Computed values

DFT-PBEsol predicts that Ba<sub>3</sub>SiSe<sub>5</sub> in I4/mcm, #140 has a volume of 29.0 Å³/atom.
DFT-r2SCAN predicts that RbPBr<sub>6</sub> in C2/m, #12 (+1.5% (001) biaxial strain) has a volume of 35.5 Å³/atom.
DFT-HSE06 gives Cd<sub>2</sub>Zn<sub>3</sub>S<sub>2</sub>Te<sub>3</sub> in R3m, #160 (+2.4% (0001) biaxial strain) a volume of 28.5 Å³/atom.
DFT-r2SCAN gives Ga<sub>4</sub>Al<sub>3</sub>N<sub>5</sub>AsP in Cm, #8 a volume of 13.4 Å³/atom.
DFT (LDA) gives the lanthanum gold oxide LaAuO<sub>2</sub> in R-3m, #166 a volume of 18.5 Å³/atom.
DFT-r2SCAN gives aluminum diboride in P6/mmm, #191 (ε_[0001] = +1%, uniaxial) a volume of 8.5 Å³/atom.
DFT-r2SCAN predicts that LiLa<sub>2</sub>C<sub>3</sub>O<sub>9</sub>F in P-6m2, #187 has a volume of 11.8 Å³/atom.
DFT-r2SCAN predicts that Ga<sub>4</sub>P<sub>3</sub>As in Amm2, #38 has a volume of 20.8 Å³/atom.
HISS gives AlAu<sub>3</sub> intermetallic in Pm-3m, #221 a volume of 16.8 Å³/atom.
PET-MAD-S 1.6 (machine-learned potential) predicts that Pb<sub>4</sub>Se<sub>3</sub>Te in Pmmm, #47 has a volume of 31.1 Å³/atom.
When Al2Pt (Fm-3m) is measured, the volume is 17.20 Å³/atom (diffraction). DFT-PBEsol predicts that Al2Pt in I4/mcm has a volume of 16.0 Å³/atom.
PET-OMAD-S (machine-learned potential) gives lithium platinate in C2/m, #12 a volume of 9.2 Å³/atom.
DFT-HSE06 predicts that the yttrium nitride Y<sub>5</sub>N in C2/m, #12 has a volume of 27.0 Å³/atom.
BLYP predicts that the calcium zinc oxide Ca<sub>3</sub>ZnO<sub>4</sub> in Pm, #6 has a volume of 16.2 Å³/atom.
DFT-PBEsol predicts that SrCaZnBiAs in Cmc2<sub>1</sub>, #36 has a volume of 27.1 Å³/atom.
PET-OMAD-S (machine-learned potential) predicts that the lanthanum tantalum silicide LaTaSi in P4/nmm, #129 has a volume of 22.6 Å³/atom.
MACE-MPA-0 (machine-learned potential) predicts that Ti<sub>4</sub>Zn intermetallic in I4/mmm, #139 (-1.2% (100) biaxial strain) has a volume of 16.4 Å³/atom.
vdW-DF-C09 gives Al4Te2SeS in R3m a volume of 26.9 Å³/atom.
DFT-r2SCAN predicts that the magnesium silver tin selenide MgAg<sub>2</sub>SnSe<sub>4</sub> in P-42m, #111 (ε_[001] = +3%, uniaxial) has a volume of 27.5 Å³/atom.
BEEF-vdW gives Pd<sub>2</sub>CuSn<sub>4</sub> intermetallic in R-3m, #166 a volume of 22.2 Å³/atom.
MACE-MPA-0 (machine-learned potential) gives YCu<sub>2</sub>GeAs in I4mm, #107 a volume of 17.2 Å³/atom.
DFT-r2SCAN gives WRh intermetallic in P4/nmm, #129 a volume of 14.8 Å³/atom.
MACE-MPA-0 (machine-learned potential) predicts that ScZrRuIr intermetallic in F-43m, #216 has a volume of 17.3 Å³/atom.
DFT-r2SCAN predicts that SrN<sub>3</sub>F in P2<sub>1</sub>/m, #11 has a volume of 14.4 Å³/atom.
DFT-r2SCAN predicts that Ba<sub>4</sub>Po<sub>3</sub>Te in Pm-3m, #221 has a volume of 46.1 Å³/atom.
DFT (LDA) gives the rubidium mercury fluoride Rb<sub>2</sub>HgF<sub>5</sub> in P4/mmm, #123 a volume of 18.3 Å³/atom.
DFT-r2SCAN gives Ba2Ag5LaSe5S in Cm (+1% biaxial strain in the (010) plane) a volume of 26.5 Å³/atom.
DFT-HSE06 predicts that Cd<sub>5</sub>S<sub>3</sub>Se<sub>2</sub> in I-4m2, #119 (ε_[001] = +2%, uniaxial) has a volume of 26.9 Å³/atom.
HSE06+D3 gives Zn<sub>2</sub>OCl<sub>2</sub> in P-3m1, #164 a volume of 16.2 Å³/atom.
DFT-PBEsol gives Ag<sub>2</sub>HfSeTe<sub>2</sub> in Cmc2<sub>1</sub>, #36 a volume of 24.6 Å³/atom.
r²SCAN+SOC gives Au<sub>3</sub>Cu<sub>5</sub> intermetallic in Cmmm, #65 (pressure: 9 GPa) a volume of 13.1 Å³/atom.
PET-MAD-S 1.6 (machine-learned potential) gives Ti2SiGe in Pm a volume of 15.4 Å³/atom.